Simulation summary

## K3Sr (space group Pm-3m)
optB88-vdW results
DOS within ~0.2 eV of E_F: 1.019 states/eV per atom
average electron speed at the Fermi level: 5.248 10⁵ m/s

## CoNi3GeSi3 (space group Pm), +3% biaxial strain in (010), no Poisson relaxation
MACE-MPA-0 (machine-learned potential) results
strain energy per atom: 22.06 meV atom⁻¹
mean biaxial stress (tension positive): 8.839 GPa

## platinous sulfide (PtS) (space group P42/mmc), (001) biaxial strain, ε = -1%
PBEsol results
strain perpendicular to the (001) plane: 0.866 %

## TaWCo6 (space group P-6m2), (11-20) biaxial strain, ε = -2.4%
EAM (force field) results
volume: 12 Å³ per atom

## NaAu2N (space group P4/mmm), using the AgAu2N cell parameters
RPBE results
calculated band gap E_g: 0.0 eV

## marcasite iron disulphide (space group Pnnm)
PBEsol results
calculated band gap E_g: 0.8 eV

## ordered ZnS0.625Se0.375 (space group P3m1)
GLLB-SC results
calculated band gap E_g: 2.6 eV

## TaNb2C3 (space group P-3m1), +2.4% [0001] uniaxial strain
PBE results
DOS within ~0.2 eV of E_F: 0.344 states/eV per atom
strain energy per atom: 8.787 meV atom⁻¹
uniaxial stress (+ tensile, − compressive): 10.41 GPa

## HfPtS2Te2 (space group Cm)
PBEsol results
mean Hf-site bond distance (CN = 6): 2.700 Å

## ordered W0.5Mo0.5Se0.5Te1.5 (space group P3m1)
rev-vdW-DF2 results
remark: doubtful
hole conductivity effective mass (directional harmonic mean): 1.514 m₀

## Sn2ZnS3 (space group P-3m1)
r²SCAN results
ΔE_f: -0.4 eV per atom

## Ba3Al2Si2 (space group Immm), (010) biaxial strain, ε = +2%
PBEsol results
a-axis length: 4.345 Å
b-axis lattice constant: 4.944 Å
cell length c: 20.24 Å
theoretical density: 3.988 g/cm^3
mean distance to the closest neighbouring atom: 2.957 Å
minimum first-shell coordination distance d_min of Si: 2.560 Å
experiment: Ba3Al2Si2 (Immm): a = 4.204, b = 5.081, c = 19.57 Å (diffraction, on the paper's own axes)

## 2H-YCuO2
PBE results
volume: 16 Å³ per atom

## half-Heusler LuAuSn
PBEsol results
DOS within ~0.2 eV of E_F: 0.072 states/eV per atom

## strontium hafnium oxide (SrHfO3) (space group R3m)
PBE results
remark: without LO-TO splitting
highest phonon wavenumber at q = 0 (without LO–TO splitting): 566 cm⁻¹

## WMoO6 (space group P4mm)
PBEsol results
remark: doubtful: it includes the strain energy of another functional's geometry
ΔE_f: -2.1 eV per atom